DFT results

Au<sub>7</sub>Co (space group Fm-3m)
functional: HSE06
remark: not the ground state
volume per atom: 17.1 Å³ per atom

RuCu (space group P4/nmm)
functional: PBEsol
volume per atom: 12.5 Å³ per atom

Sr<sub>2</sub>AlNbO<sub>6</sub> (space group I4/m)
functional: r2SCAN
remark: doubtful
volume per atom: 11.8 Å³ per atom

ordered In<sub>0.25</sub>Al<sub>0.75</sub>Sb (space group Pmm2), under uniaxial strain of -0.8% in the [100] direction
functional: LDA
volume per atom: 29.8 Å³ per atom

Ta<sub>3</sub>Tl (space group P4/mmm)
functional: r2SCAN+rVV10+SOC
volume per atom: 18.6 Å³ per atom

CuGaSn (space group P4/nmm)
functional: PET-MAD-S 1.6 (machine-learned potential)
volume per atom: 19.1 Å³ per atom

VHfCN (space group I-4m2)
functional: HISS
volume per atom: 10.6 Å³ per atom

WCdAl<sub>2</sub> (space group I4/mmm)
functional: PET-OMat-S (machine-learned potential)
volume per atom: 16.6 Å³ per atom

RbCd2BO3Cl2 (space group R32)
functional: HISS
volume per atom: 25.5 Å³ per atom

BAl<sub>6</sub>P<sub>6</sub>As (space group R3m)
functional: GFN1-xTB (tight binding)
volume per atom: 20.1 Å³ per atom

LiAlSe₂ (space group I-42d)
functional: SCAN
volume per atom: 23.1 Å³ per atom

Nb2Ni (space group I4/mcm)
functional: optB88-vdW
volume per atom: 15.7 Å³ per atom

ZnPt<sub>5</sub>P (space group P4/mmm)
functional: r2SCAN+SOC
volume per atom: 15.0 Å³ per atom

Al<sub>4</sub>CO<sub>4</sub> (space group Cmc2<sub>1</sub>), under uniaxial strain of -1% in the [010] direction
functional: PET-MAD-S 1.6 (machine-learned potential)
volume per atom: 12.3 Å³ per atom
experiment: unstrained Al4CO4 (Cmc21): volume = 12.46 Å³/atom (diffraction)

TiZrP₂O (space group C2/m, #12)
functional: r2SCAN+D3(BJ)
volume per atom: 17.0 Å³ per atom

Cu<sub>2</sub>GaBTe<sub>3</sub>Se (space group P1)
functional: PET-MAD-S 1.6 (machine-learned potential)
volume per atom: 23.1 Å³ per atom